Calculated properties

CuSnAsSe (R3m) by r2SCAN-L -> electronic density of states near the Fermi level (within about 0.2 eV) 0.089 states/eV per atom
Sn2GeSe2S (Cm) by HSE06 -> computed Eg 0.39 eV
HfIrRhNi (Pmmm) by SevenNet-l3i5 (machine-learned potential) -> incompressibility 207 GPa
Y2CuPt (Fm-3m) by LDA -> computed Eg 0.00 eV
B2AsSb (R3m), on the lattice of B2PSb by r2SCAN -> lowest zone-center optical phonon frequency (negative if imaginary) 84.25 1/cm
ordered GaP0.25As0.5Sb0.25 (P-4m2) by PET-OMAD-S (machine-learned potential) (remark: without LO-TO splitting) -> highest phonon wavenumber at q = 0 (without LO–TO splitting) 331 1/cm
MgZr3N (Pmmm), -1.2% uniaxial strain along [100] by PET-OMAD-S (machine-learned potential) (remark: without LO-TO splitting) -> highest phonon wavenumber at q = 0 (without LO–TO splitting) 589 1/cm
Nb2Co (I4/mcm), +1.5% biaxial strain in the (110) plane by HSE06 (remark: without LO-TO splitting) -> highest phonon wavenumber at q = 0 (without LO–TO splitting) 299 1/cm
Ti2ZnN MAX phase, -1.2% uniaxial strain along [1-100] by HSE06 -> computed Eg 0.00 eV
Ir2Rh3Al5 (P4/mmm) by r2SCAN -> computed Eg 0.00 eV
WRu5Al4 (P4/mmm) by SevenNet-l3i5 (machine-learned potential) -> cell volume per atom 14.0 Å³ per atom
Ba2TiGeO6 (Fm-3m) by PBEsol -> lowest zone-center optical phonon frequency (negative if imaginary) 139.7 1/cm, direction-averaged optical dielectric constant 5.661, isotropically averaged refractive index n(λ → ∞) 2.379, birefringence n∥ − n⊥ relative to the optic axis 0.000
Ti2WIn (P4/mmm) by r2SCAN -> cell volume per atom 17.4 Å³ per atom
RbLiZrF6 (P312), on the lattice of CsLiZrF6 by HSE06 -> computed Eg 9.18 eV
Cd6Se3Te2S (P31m) by PBEsol -> formation energy -0.51 eV/atom
manganese telluride (Cmc21), +2.4% biaxial strain in the (100) plane, other dimensions held by PBEsol -> computed Eg 1.19 eV; vs experimental value: unstrained MnTe (P63/mmc): band gap = 1.27 eV